1. Sr3Ca2Bi2O2 (space group P-4m2): HSE theoretical density 5.409 g cm⁻³, mean nearest-neighbor separation 2.673 Å, a 4.960 Å, unit-cell edge length c 9.895 Å, average distance d_avg from Sr to the 2 nearest atoms 2.477 Å, average distance d_avg from Ca to the 2 nearest atoms 2.506 Å
2. P1 Rb1 Zn1 (space group P-6m2): GGA-PBEsol elastic-constant Debye temperature TD 291.6 K
3. MgZr3N (space group Pmmm), -3.6% uniaxial strain along [100]: PET-OMAD-S (machine-learned potential) volume 18 Å³ per atom
4. CsRb5Au2Br4 (space group C2/m): r²SCAN (remark: doubtful) orientationally averaged effective hole mass (harmonic average) 1.544 m_e
5. Sc3S2 (space group R-3m), -1.2% uniaxial strain along [0001]: r²SCAN ρλ along the c-axis 20.73 10⁻¹⁶ Ω m², ΔE vs. the undeformed cell 1.061 meV per atom, σ (uniaxial, tension positive) -1.459 GPa
6. Hg7 S1 Te6 (space group R-3m): GGA-PBEsol volume 26 Å³ per atom
7. AgAlSe2 (space group P3m1): GGA-PBEsol (remark: without LO-TO splitting) highest Γ-point phonon frequency 360 cm^-1
8. ordered Cd0.25Hg0.5Zn0.25Te (space group Pm): PET-OMAD-S+D3(BJ) (machine-learned potential) Hill-averaged shear modulus GH 13.68 GPa, Young's modulus E in the Hill approximation 37.40 GPa, highest zone-center phonon frequency of the computed cell 189.3 cm^-1, enthalpy of mixing ΔH_mix from the Pm end members Cd3ZnTe4 and Hg3ZnTe4 0.989 meV per atom, polycrystalline Poisson's ratio ν (Hill average) 0.367, polycrystalline longitudinal sound velocity 3.010 km/s
9. As2 Ga3 In3 Sb4 (space group P3m1): SevenNet-l3i5 (machine-learned potential) (remark: without LO-TO splitting) highest Γ-point phonon frequency 203 cm^-1
10. ordered In0.2Ga0.2Al0.6N (space group Imm2): LDA volume 11 Å³ per atom
11. Ca4SiGe (space group R-3m): GGA-PBEsol volume 30 Å³ per atom
12. Ge1 La2 Rh3 (space group R-3m), -1.5% (0001) biaxial strain: r²SCAN a 5.643 Å, unit-cell edge length c 12.16 Å, theoretical density 9.790 g cm⁻³, mean nearest-neighbor separation 2.721 Å, shortest bond length from La to its first coordination sphere 2.961 Å, largest La–ligand distance in the first coordination shell 3.378 Å
13. nickel carbide (space group R-3c), +1% (10-10) biaxial strain: r²SCAN wavenumber of the lowest-lying optical phonon at the Brillouin zone centre (negative if imaginary) 131.6 cm^-1
14. RhPt5 (space group C2/m): HSEsol calculated band gap Eg 0.0 eV
15. Cd3Zn3S5Se (space group P3m1): AK13 conduction-band effective mass 0.27 m_e
16. B3 beryllium sulphide, under uniaxial strain of +1% in the [110] direction: LDA volume 14 Å³ per atom
17. Pb6HgS6Se (space group R3m): GGA-PBEsol (remark: doubtful) one-third of the trace of the high-frequency dielectric tensor 7.928, directionally averaged long-wavelength refractive index 2.816
18. Cs1 Rb1 Te1 (space group P4/nmm), -1.5% (001) biaxial strain: r²SCAN out-of-plane strain ε⊥ for the (001) orientation 1.361 %
19. Ga1 In5 Sb6 (space group C222): PET-MAD-S 1.6 (machine-learned potential) elastic-constant Debye temperature TD 202.7 K
20. Al2 As2 In3 N3 (space group R3m): GGA-PBEsol wavenumber of the lowest-lying optical phonon at the Brillouin zone centre (negative if imaginary) 27.50 cm^-1
21. Ga1 Ir7 (space group Fm-3m): r²SCAN ΔEf -0.1 eV per atom
22. Ni3Sn (space group P63/mmc): r²SCAN a 5.245 Å, unit-cell edge length c 4.208 Å, theoretical density 9.765 g cm⁻³, mean nearest-neighbor separation 2.538 Å, shortest bond length from Sn to its first coordination sphere 2.623 Å, largest Sn–ligand distance in the first coordination shell 2.631 Å [observed: a = 5.3 Å (LT, Mg3Cd type, XRD)]
23. strontium orthogermanate (space group I4/mmm), +1.5% (001) biaxial strain: PET-MAD-S 1.6 (machine-learned potential) volume 13 Å³ per atom
24. In1 P1 S4 (space group I-4), under uniaxial strain of +1.5% in the [001] direction: HSE calculated band gap Eg 3.5 eV [observed: unstrained In1 P1 S4 (I-4): band gap 3.44 eV]
25. As2 Sc3 Se1 (space group Immm): HSE (remark: without LO-TO splitting) highest Γ-point phonon frequency 261 cm^-1
26. HfZr2Co3Zn3In3 (space group Imm2), +1.5% biaxial strain in the (001) plane, other dimensions held: PET-MAD-S 1.6 (machine-learned potential) (remark: without LO-TO splitting) highest Γ-point phonon frequency 217 cm^-1
27. ordered AgBr0.5I0.5 (space group P4_2cm): r²SCAN+D3(BJ) theoretical density 5.636 g cm⁻³, mean nearest-neighbor separation 2.545 Å, a 4.281 Å, unit-cell edge length c 13.59 Å, mean bond length between the Ag site and its 2 nearest neighbours 2.577 Å
28. rubidium aluminate (space group I-42d): GGA-PBEsol elastic constant C13 56.98 GPa, elastic constant C33 86.86 GPa, elastic constant C44 27.77 GPa, polycrystalline Poisson's ratio ν (Hill average) 0.314, polycrystalline longitudinal sound velocity 5.433 km/s, aggregate shear-wave velocity VS 2.831 km/s
29. Au1 Gd1 S1 Te1 (space group R-3m): rVV10 incompressibility 44 GPa
30. alpha-vanadium(V) oxide (space group Pmmn): HSE calculated band gap Eg 3.4 eV [observed: band gap 2.2 eV (indirect)]
31. boron nitride (space group Fmm2), pressure: 1.5 GPa: GW (G0W0@HSE06) calculated band gap Eg 5.2 eV [observed: BN (h-BN, P63/mmc) at ambient pressure: band gap 6.1 eV]
32. Co1 P4 Ru3 Y2 (space group C222): HSE electronic density of states near the Fermi level (within about 0.4 eV) 0.274 states/eV per atom, highest zone-center phonon frequency of the computed cell 446.9 cm^-1, enthalpy of mixing ΔH_mix from the I4/mmm end members YCo2P2 and YRu2P2 57.28 meV per atom